DFT results

In the lab, Gd (P63/mmc) shows an ordered moment of 6.44 μB (single crystal, for Gd, local 4f moment by spin density integration, below saturation at unstated measurement temperature, excludes conduction electron polarization, polarized neutron diffraction). revPBE predicts that hcp Gd (P63/mmc) has a spin moment at the Gd site of 7.40 μ_B.
BLYP predicts that hexagonal PbFe$_{12}$O$_{19}$ (P6$_{3}$/mmc, hexagonal) has a spin moment at the Fe site of 3.56 μ_B and a spin moment at the O site of 0.42 μ_B.
optB88-vdW predicts that monoclinic Rb$_{3}$Nb$_{2}$AsSe$_{11}$ (Cc, monoclinic) has a calculated band gap of 1.1 eV.
Experimentally, CaTiSiO5 (C2/c) has a volume of 11.43 Å³/atom (diffraction). r2SCAN+D3 predicts that titanite (CaTiSiO$_{5}$) (C2/c, monoclinic) has a cell volume per atom of 11 A^3/atom.
In the lab, Ti3GeC2 (P63/mmc) shows a highest zone-centre phonon of 664 cm⁻¹ (highest Raman-active mode, A1g, Raman spectroscopy). r2SCAN gives 312 MAX phase Ti$_{3}$GeC$_{2}$ (remark: without LO-TO splitting) a highest Γ-point phonon frequency of 676 cm^-1.
r2SCAN-L gives hexagonal Ti$_{5}$Ge$_{3}$ (P6$_{3}$/mcm, hexagonal) a total magnetic moment per atom of 0.0 μB/atom.
LDA gives tetragonal BiCuOSe (P4/nmm, tetragonal) a cell volume per atom of 16 A^3/atom.
PBE gives orthorhombic CsSnI$_{3}$ (Pnma, orthorhombic) (remark: it relaxed far from the starting structure) a ΔH$_{f}$ of -1.0 eV per atom.
Experiment gives Cr2N (P-31m) a = 4.76, c = 4.438 Å (hexagonal). RPBE gives trigonal Cr$_{2}$N (P$\bar{3}$1m, trigonal) a cell parameter a of 4.824 Å and a lattice parameter c of 4.526 Å.
optB86b-vdW predicts that linnaeite (Co$_{3}$S$_{4}$) has a total magnetic moment per atom of 0.0 μB/atom.
Experiment gives K2O2 (Cmce) a formation enthalpy of -494.1 kJ/mol (298.15 K). SCAN gives orthorhombic K$_{2}$O$_{2}$ (Cmce, orthorhombic) a ΔH$_{f}$ of -1.2 eV per atom.
revPBE gives rhombohedral Na$_{3}$Li(SO$_{4}$)$_{2}$·6H$_{2}$O (R3c, rhombohedral) a C$_{33}$ of 42.0 GPa, a C$_{44}$ of 10.8 GPa and a C$_{66}$ of 11.4 GPa.
As measured, V2AlC (P63/mmc) has a shear modulus of 116 GPa (polycrystal, ultrasonic speeds of sound), a Young's modulus of 277 GPa (polycrystal, ultrasonic speeds of sound) and a Poisson's ratio of 0.2 (211 MAX phase). HSEsol gives V$_{2}$AlC MAX phase a rigidity modulus μ of the isotropic aggregate of 147 GPa, a Young's modulus (isotropic average) of 356 GPa, a polycrystalline Poisson's ratio ν of 0.210, a C$_{11}$ of 384 GPa, a C$_{12}$ of 94.7 GPa and a C$_{13}$ of 130 GPa.
PBE0 gives Cs2Hg3I8 (Cm) (remark: it relaxed far from the starting structure) a calculated band gap of 3.5 eV.
LC-ωPBE predicts that huntite-type GdFe$_{3}$(BO$_{3}$)$_{4}$ (on the r2SCAN+U structure) has a calculated minimum direct band gap of 9.26 eV.
As measured, K2Ca(CO3)2 (R-3m) has a bulk modulus of 48.8 GPa (single crystal, 298 K, single-crystal synchrotron XRD in helium to 6 GPa). vdW-DF-cx, Reuss's bound, as under hydrostatic pressure gives buetschliite (K$_{2}$Ca(CO$_{3}$)$_{2}$) an incompressibility of 43 GPa.
HSE06 gives orthorhombic YFeO$_{3}$ (remark: in its own antiferromagnetic order) a total magnetic moment per atom of 0.0 μB/atom.
Measurements on SnS (Pnma) find a volume of 24.54 Å³/atom (diffraction). PET-OMATPES (a learned potential that was trained on r2SCAN), at its own relaxed structure and not DFT's gives alpha-SnS a cell volume per atom of 26 A^3/atom.
When Li2In2SiS6 (Cc) is measured, a = 12.074, b = 7.022, c = 12.08 Å (single crystal, 296 K, single-crystal diffraction, on the paper's own axes). r2SCAN predicts that monoclinic Li$_{2}$In$_{2}$SiS$_{6}$ (Cc, monoclinic) has a cell parameter a of 12.182 Å, a cell parameter along the b axis of 7.074 Å and a lattice parameter c of 12.157 Å.
In experiments on MnF2 (P42/mnm), the formation enthalpy is -189 kcal/mol (single crystal, 298 K). r2SCAN+U predicts that rutile MnF2 (P42/mnm) has a ΔH$_{f}$ of -3.0 eV per atom.
PBE+U gives ilmenite NiTiO3 (R-3) an ε$_{inf}$ of 5.74.
Experimentally, La3LuSe6 (Pnnm) has a = 14.62, b = 17.574, c = 4.154 Å (single crystal, 193 K, single-crystal X-ray diffraction, on the paper's own axes). LDA predicts that La3LuSe6 (Pnnm) has a cell parameter a of 14.400 Å, a cell parameter along the b axis of 17.294 Å and a lattice parameter c of 4.097 Å.
When UB4 (P4/mbm) is measured, the formation enthalpy is -245.7 kJ/mol, or -0.5093 eV/atom (298 K). vdW-DF3-opt2 predicts that tetragonal UB$_{4}$ (P4/mbm, tetragonal) has a ΔH$_{f}$ of -0.5 eV per atom.
r2SCAN+D3 gives orthorhombic NiNb$_{2}$O$_{6}$ (Pbcn, orthorhombic) a ΔH$_{f}$ of -2.6 eV per atom.
When ZnMoO4 (P-1) is measured, the static permittivity is 8.67 (ceramic, microwave frequency). r2SCAN+D4 gives triclinic ZnMoO$_{4}$ (P$\bar{1}$, triclinic) a static ε$_{r}$ of 8.
r2SCAN+rVV10 gives mullite-type BiMn$_{2}$O$_{5}$ a rigidity modulus μ of the isotropic aggregate of 76.7 GPa, a Young's modulus (isotropic average) of 198 GPa, a polycrystalline Poisson's ratio ν of 0.290, a C$_{11}$ of 176 GPa, a C$_{12}$ of 114 GPa and a C$_{13}$ of 99.6 GPa.
HSE06+D3 predicts that chalcopyrite CuAlS$_{2}$ (I$\bar{4}$2d, tetragonal) has a ΔH$_{f}$ of -1.0 eV per atom.
rVV10 predicts that NbMn2 (P63/mmc) (remark: in its own antiferromagnetic order) has a total magnetic moment per atom of 0.0 μB/atom.
Experimentally, Rb(H2SeO3)(HSeO3) (P212121) has a = 5.899, b = 6.243, c = 17.909 Å (diffraction, on the paper's own axes). r2SCAN predicts that Rb(H2SeO3)(HSeO3) (P212121) has a cell parameter a of 5.941 Å, a cell parameter along the b axis of 6.268 Å and a lattice parameter c of 17.840 Å.
r2SCAN+D4 predicts that monoclinic LiN$_{3}$ (C2/m, monoclinic) has a rigidity modulus μ of the isotropic aggregate of 18.5 GPa, a Young's modulus (isotropic average) of 48.4 GPa, a polycrystalline Poisson's ratio ν of 0.306, a C$_{11}$ of 76.8 GPa, a C$_{12}$ of 21.5 GPa and a C$_{13}$ of 17.2 GPa.
Experimentally, RbClO3 (R3m) has a volume of 17.51 Å³/atom (diffraction). vdW-DF3-opt2 predicts that rhombohedral RbClO$_{3}$ (R3m, rhombohedral) has a cell volume per atom of 17 A^3/atom.
PBEsol+U, on the crystal relaxed again in that, with a U of 7 eV on Cu predicts that T′-Nd2CuO4 (I4/mmm) has a frequency of the highest optical mode at Γ with LO–TO splitting of 577 cm^-1.